DFT results

Crystal  Symmetry  Functional  Result  expt.
Tl2MnF4  P4122  r2SCAN  net moment 0.71 μB/atom  -
rhombohedral NiO  #166  MACE-MPA-0 (machine-learned potential)  volume 9.6 Å³/atom  NiO (Fm-3m): volume 9.12 Å³/atom (diffraction)